Simulation summary

* NiSi (space group Pmmn), +1.2% shear strain between [100] and [001]: r2SCAN nearest-neighbor distance averaged over all atoms 2.333 Å, shortest center-to-vertex distance in the Ni coordination polyhedron 2.333 Å, longest Ni–X distance (X = first-shell neighbor) 2.663 Å
* CsPbCO3H (space group P-6m2), at 1.5 GPa: r2SCAN calculated VBM–CBM gap 1.40 eV
* 1T-titanium disulphide (space group P-3m1, trigonal): GFN1-xTB (tight binding) (remark: doubtful: it relaxed to a cell whose proportions differ from the given one's by over 8%) V/N 17.3 Å^3/atom [expt.: volume 18.96 Å³/atom (diffraction)]
* B19 PtTi, (100)-plane biaxial strain: +2%: OFR2 density of states N(E) averaged over approximately E_F ± 0.2 eV 1.012 states/eV per atom, Fermi-surface average of v_F 2.998 10⁵ m/s
* Ga2Cu2SSe3 (space group P1, triclinic): r2SCAN electron band mass 0.10 m_0
* Pd4Ag3Sn2 (space group C2/m): PBEsol mean distance d_avg of the 12 nearest atoms from the Ag site 2.870 Å
* Bi3FeRh4La2 (space group P-4m2, tetragonal): PBEsol (remark: not the ground state) density of states N(E) averaged over approximately E_F ± 0.2 eV 0.686 states/eV per atom, near-E_F spin polarization -15.92 %, shear modulus (VRH average) 31.48 GPa, aggregate Young's modulus Y (VRH) 86.76 GPa, elastic stiffness constant C11 155.7 GPa, elastic stiffness constant C12 81.06 GPa
* In4Mn4Nb3Ta5 (space group I4mm, tetragonal): r2SCAN calculated VBM–CBM gap 0.00 eV
* Ga2Ba3O6 (space group R-3c, rhombohedral): SevenNet-0+D3(BJ) (machine-learned potential) shear modulus (VRH average) 21.22 GPa, aggregate Young's modulus Y (VRH) 56.33 GPa, elastic stiffness constant C11 118.2 GPa, elastic stiffness constant C12 63.61 GPa, elastic stiffness constant C13 27.28 GPa, elastic stiffness constant C33 61.53 GPa
* ordered Mg0.75Zn0.25O (space group Pmmm, orthorhombic), +2% biaxial strain in (100), no Poisson relaxation: PBEsol ε_s 15.0
* BAlN2 (space group Pca21), +1.5% biaxial strain in the (001) plane: HSE06@PBE calculated minimum direct band gap 5.739 eV
* Ga2Ir2La (space group P4/nmm, tetragonal): PET-OMat-S (machine-learned potential) lowest optical phonon frequency at Γ (imaginary shown as negative) 36.00 cm⁻¹
* Cd4SSe3 (space group C2/m): PBEsol density of states N(E) averaged over approximately E_F ± 0.2 eV 0.270 states/eV per atom
* Mo2V3Zr2 (space group R-3m, rhombohedral): HSE06 (remark: doubtful: this method may have relaxed the cell to another structure than the given one) ΔE_f 0.15 eV per atom
* Zn2HgCdTe4 (space group Aem2, orthorhombic), ordering with Cm symmetry, 62% of pairs unlike: CAM-B3LYP calculated VBM–CBM gap 3.67 eV
* ordered ZnGa0.5Al0.5 (space group C2/m, monoclinic), (001)-plane biaxial strain: -2.4%: HSE06 V/N 16.1 Å^3/atom
* AlGa3Pt4Sr2 (space group P-4m2, tetragonal): r2SCAN density of states N(E) averaged over approximately E_F ± 0.2 eV 0.487 states/eV per atom
* ZnPd2Rh5 (space group I4/mmm, tetragonal): MACE-MPA-0 (machine-learned potential) V/N 14.4 Å^3/atom
* Nb3VPt4Si4 (space group Pm): PBEsol V/N 14.7 Å^3/atom
* RhCrF6 (space group P-31c, trigonal), at the lattice parameters of CuRhF6: r2SCAN magnetization M 0.38 μ_B/atom
* IrNb (space group P4/mmm, tetragonal), uniaxially strained by -1% along [001]: HSEsol density of states N(E) averaged over approximately E_F ± 0.2 eV 0.606 states/eV per atom, Fermi-surface average of v_F 8.373 10⁵ m/s
* ordered Ti2Zn0.5Cd0.5 (space group Pmmn, orthorhombic): MACE-MPA-0 (machine-learned potential) ΔE_f -0.10 eV per atom
* ScSb3S2Se2Te2 (space group Cm): r2SCAN+D3(BJ) reciprocal of the direction-averaged inverse hole effective mass 0.317 m_0
* Ti2ZrSe6 (space group C2/m, monoclinic), (001)-plane biaxial strain: -2%: r2SCAN+D3(BJ) density of states N(E) averaged over approximately E_F ± 0.2 eV 0.155 states/eV per atom, E_strained − E_unstrained 4.093 meV atom⁻¹, average in-plane stress (σ_xx + σ_yy)/2 (tensile > 0) -1.252 GPa
* Bi2Ge2O7 (space group Fd-3m, cubic): DD-r2SCANH calculated VBM–CBM gap 4.26 eV
* Ti3Mo5 (space group Im-3m): PBEsol V/N 15.2 Å^3/atom
* Zn2HgPbTe4 (space group P3m1, trigonal): HSE12 calculated minimum direct band gap 1.837 eV, reciprocal of the direction-averaged inverse hole effective mass 0.488 m_0, median of the energy distribution of optical transitions 4.534 eV
* Y4CNS2 (space group P2/m, monoclinic), (001)-plane biaxial strain: +1.6%: PBEsol density of states N(E) averaged over approximately E_F ± 0.2 eV 0.209 states/eV per atom, E_strained − E_unstrained 6.771 meV atom⁻¹, average in-plane stress (σ_xx + σ_yy)/2 (tensile > 0) 3.758 GPa
* Pd2PtFe5 (space group Cmmm): PBEsol density of states N(E) averaged over approximately E_F ± 0.2 eV 0.903 states/eV per atom, near-E_F spin polarization -56.89 %, highest spin magnetic moment among all atomic sites 2.730 μB
* Sb8Se5STe6 (space group Cm, monoclinic), uniaxially strained by +1.5% along [100]: rev-vdW-DF2 (remark: doubtful: the gap is so narrow that the bands may be inverted) reciprocal of the direction-averaged inverse hole effective mass 0.245 m_0
* cerium fluorosulfide (CeSF) (space group P4/nmm, tetragonal): HSE06 magnetization M 0.33 μ_B/atom
* Nb2Sn3Se10 (space group C2/m): r2SCAN+D3(BJ) (remark: doubtful: the gap is so narrow that the bands may be crossed or inverted) calculated minimum direct band gap 0.220 eV